Simulation summary

When Fe on the Zn site (Fe_Zn) (site 3 of 5) in MgZn₅O₆ (magnesium zinc oxide) in Cm, no. 8 (x_Fe = 6.67%) is calculated with r2SCAN, the lattice constant a is 11.82 Å, the lattice constant b is 3.260 Å, the lattice constant c is 7.626 Å, the mean distance from the doped site to its 4 nearest neighbours is 1.981 Å and the change in volume per atom is 0.374 %.
When O on the N site (O_N) (site 3 of 4) in YSc₇N₈ (yttrium scandium nitride) in C2/m, no. 12 (x_O = 6.25%) is calculated with PBEsol, the lattice constant a is 20.92 Å, the lattice constant b is 3.193 Å, the lattice constant c is 5.528 Å, the mean distance from the doped site to its 6 nearest neighbours is 2.303 Å and the change in volume per atom is -0.322 %.
We ran PBE on TiSiO4 in Cmmm and found that its lattice constant a is 6.307 Å, its lattice constant b is 6.371 Å, its lattice constant c is 2.812 Å, its density is 4.113 g/cm³, its mean distance to the nearest neighbour is 1.845 Å and its shortest distance between two atoms is 1.826 Å.
We ran PBEsol on Ga on the Si site (Ga_Si) (next to 4 Ni) in CoNi₃Si₈ (cobalt nickel silicide) in Pmmm, no. 47 (site fraction 1/16) and found that its lattice constant a is 3.787 Å, its lattice constant b is 5.354 Å, its lattice constant c is 7.605 Å, its mean distance from the doped site to its 4 nearest neighbours is 2.382 Å and its change in volume per atom is 0.455 %.
When InSb3S6 in Cm is calculated with PBE+D3(BJ), the lattice constant a is 6.699 Å, the lattice constant b is 3.868 Å and the lattice constant c is 18.07 Å.
We ran PBEsol on Li₃Cl₂Br in I4/mmm, no. 139 and found that its lattice constant a is 3.685 Å, its lattice constant c is 15.56 Å, its density is 2.697 g/cm³, its mean distance to the nearest neighbour is 2.518 Å and its mean distance from Br to its 6 nearest neighbours is 2.633 Å.
We ran PBEsol on ZnSiN₂ (zinc silicon nitride) in R3m, no. 160 and found that its lattice constant a is 3.061 Å, its lattice constant c is 15.47 Å, its density is 4.818 g/cm³, its mean distance to the nearest neighbour is 1.781 Å and its shortest distance between two atoms is 1.658 Å.
When Hg on the Au site (Hg_Au) in AuAg₃In intermetallic in R3m, no. 160 (+1.5% equibiaxial strain parallel to (0001), Hg doping level 14.3%) is calculated with PBEsol, the lattice constant a is 3.024 Å, the lattice constant c is 34.44 Å, the mean distance from the doped site to its 12 nearest neighbours is 2.964 Å and the change in volume per atom is 0.132 %.
When reidite (zirconium silicate) in I4₁/a, no. 88 is calculated with PBEsol, the lattice constant a is 4.735 Å and the lattice constant c is 10.47 Å. When it is measured, a = 4.776, c = 10.62 Å (diffraction).
We ran PBEsol on CrFe2Al in Fm-3m and found that its lattice constant a is 5.597 Å, its density is 7.224 g/cm³, its mean distance to the nearest neighbour is 2.424 Å and its shortest distance between two atoms is 2.424 Å. Experiment gives it a = 5.791 Å (295 K, powder X-ray diffraction).
When ordered Sn₀.₂Ge₀.₈ in C2/m, no. 12 is calculated with r2SCAN, the lattice constant a is 13.74 Å, the lattice constant b is 4.141 Å, the lattice constant c is 10.14 Å, the density is 5.406 g/cm³, the mean distance to the nearest neighbour is 2.492 Å and the β of the conventional cell is 119.4 °.
We ran PBEsol on In2GaAlO6 in R3 and found that its lattice constant a is 5.236 Å and its lattice constant c is 13.76 Å.
When Bi substituting for Ti (site 2 of 2) in LiTi2O4 in Imm2 (1 in 10) is calculated with PBEsol, the lattice constant a is 3.808 Å, the lattice constant b is 4.073 Å, the lattice constant c is 9.463 Å, the mean distance from the doped site to its 6 nearest neighbours is 2.265 Å and the change in volume per atom is 7.120 %.
We ran r2SCAN on Sc2InN3 in I4/mmm and found that its lattice constant a is 3.223 Å and its lattice constant c is 13.75 Å.
When CdSnTe₃ (cadmium tin telluride) in R3m, no. 160 is calculated with r2SCAN, the lattice constant a is 4.344 Å and the lattice constant c is 28.09 Å.
When VNbO₄ (vanadium niobium oxide) in I4₁md, no. 109 is calculated with r2SCAN, the lattice constant a is 6.625 Å and the lattice constant c is 6.021 Å.